| Compound | Space group | Case | Functional | Remark | Top optical phonon [cm-1] | measured |
|---|---|---|---|---|---|---|
| RuLiO3 | R-3, #148 | - | SevenNet-l3i5 (machine-learned potential) | without LO-TO splitting | 528 | - |
| ordered Si0.5Ge0.5 | P-6m2, #187 | (10-10) plane strained biaxially by +1.5% | DFT (PBEsol) | without LO-TO splitting | 445 | Si0.5Ge0.5 (diamond-type random alloy, Fd-3m): highest zone-centre phonon = 490 cm⁻¹ (film, 300 K, Raman scattering) |
| SnNiCo2 | P4/mmm, #123 | - | DFT (LDA) | without LO-TO splitting | 293 | - |
| AlGaPd2Sr | I-4m2, #119 | - | MACE-MPA-0 (machine-learned potential) | without LO-TO splitting | 216 | - |
| VPtAl | P63/mmc | - | MACE-MPA-0 (machine-learned potential) | without LO-TO splitting | 301 | - |
| UIr3B2 | P6/mmm | +1.5% uniaxial strain along [0001] | DFT (PBEsol) | without LO-TO splitting | 655 | - |
| ordered ZnGa0.5In0.5 | Pmma, #51 | - | MACE-MPA-0 (machine-learned potential) | without LO-TO splitting | 141 | - |
| TaSSe | - | 2D sheet | DFT (PBEsol) | without LO-TO splitting | 364 | - |
| In2Fe6N | Fm-3m, #225 | - | MACE-MPA-0 (machine-learned potential) | without LO-TO splitting | 357 | - |
| ordered Nb0.3Ta0.7 | C2/m, #12 | - | PET-MAD-S 1.6 (machine-learned potential) | without LO-TO splitting | 170 | - |
| Ni4PdAuFe2 | P4/mmm, #123 | - | SevenNet-0 (machine-learned potential) | without LO-TO splitting | 189 | - |
| Ba2Si3O8 | P21 | +1.5% biaxial strain in the (001) plane, other dimensions held | r2SCAN+D3(BJ)-ATM | without LO-TO splitting | 1160 | - |
| TiSi3VC5 | P3m1, #156 | - | MACE-MPA-0 (machine-learned potential) | without LO-TO splitting | 775 | - |
| ZnCdBe2Se4 | I-42m, #121 | - | PET-OMat-S (machine-learned potential) | without LO-TO splitting | 486 | - |
| Fe5In | Cmmm | - | MACE-MPA-0 (machine-learned potential) | without LO-TO splitting | 280 | - |
| BaSrHf2O6 | P4/mmm | - | DFT (PBEsol) | without LO-TO splitting | 783 | - |
| ReSSe | P3m1, #156 | - | rev-vdW-DF2 | without LO-TO splitting | 362 | - |
| C8H5ClP4 | P-1, #2 | - | PET-OMat-S+D3(BJ) (machine-learned potential) | without LO-TO splitting | 3091 | - |
| Al3Pt2 | P-3m1, #164 | - | DFT (PBEsol) | without LO-TO splitting | 357 | - |
| NiLa3O | Pm-3m, #221 | - | MACE-MPA-0 (machine-learned potential) | without LO-TO splitting | 236 | - |
| Zn4Au5Ge | P4/mmm, #123 | - | DFT (PBEsol) | without LO-TO splitting | 165 | - |
| Cu5AgNi2 | C2/m, #12 | - | PET-OMat-S (machine-learned potential) | without LO-TO splitting | 268 | - |
| Cr2Ti2C3 | C2/m, #12 | - | SevenNet-l3i5 (machine-learned potential) | without LO-TO splitting | 682 | - |
| BiIn2AgSe2 | I-4m2, #119 | - | DFT (PBEsol) | without LO-TO splitting | 186 | - |